Simulation summary

AlCu (space group Pm-3m), started as P4/mmm; WC; density of states N(E) averaged over approximately EF ± 0.2 eV 0.312 states/eV per atom; Fermi velocity averaged over the Fermi surface 9.105 10⁵ m/s; total energy with respect to the CsCl structure type 0.00 meV atom⁻¹
potassium graphite (KC8); PBE; E_f -0.1 eV per atom [lab value: formation enthalpy = -32.5 kJ/mol (from graphite and excess metal)]
SiSe2 (space group I-42d); PET-OMat-S (machine-learned potential); volume per atom 28 Å^3/atom [lab value: SiSe2 (Ibam): volume = 28.25 Å³/atom (diffraction)]
LiAsCr4O8 (space group Imm2); PBE; magnetic moment per atom 0.0 μB per atom
yttrium scandium nitride (Y3Sc4N7) (space group R-3m), R-3m configuration, 29% heteroatomic pairs; PBE (remark: doubtful: it includes the strain energy of another functional's geometry); total-energy difference E − E(ordered R3m) -0.147 meV atom⁻¹
yttrium fluoride (YF3) (space group P-3m1), at 12 gigapascals; PBEsol (remark: without LO-TO splitting); highest phonon wavenumber at q = 0 (without LO–TO splitting) 523 cm^-1 [lab value: YF3 (Pnma) at ambient pressure: highest zone-centre phonon = 514 cm⁻¹ (295 K, polarized Raman)]
AgNiAsCl (space group R3m), +1.5% biaxial strain in the (0001) plane, other dimensions held; PBEsol; mean nearest-neighbor separation 2.405 angstrom; shortest Ni–neighbor distance in the first coordination shell 2.314 angstrom; longest Ni–neighbour distance in the first coordination sphere 2.518 angstrom
zirconium tin sulfide (ZrSn3S8) (space group R-3m), +0.75% (0001) biaxial strain; r2SCAN; energy relative to the unstrained structure 0.848 meV atom⁻¹; direction-averaged in-plane stress σip (positive for tension) 0.745 GPa
rock-salt TiN; PBEsol; density of states N(E) averaged over approximately EF ± 0.2 eV 0.404 states/eV per atom; Fermi velocity averaged over the Fermi surface 7.320 10⁵ m/s
gallium indium nitride (Ga3InN4) (space group R-3m), at 20 gigapascals; PET-OMat-S+D3(BJ) (machine-learned potential); volume per atom 9 Å^3/atom
Co-Pt-Cu-Al compound Co2PtCuAl2 (space group P-4m2); EAM (force field) (remark: doubtful: it relaxed to a cell whose proportions differ from the given one's by over 8%; without LO-TO splitting); highest phonon wavenumber at q = 0 (without LO–TO splitting) 366 cm^-1
Ca3La3Sn2 (space group Pmmm); PET-OMat-S (machine-learned potential); volume per atom 32 Å^3/atom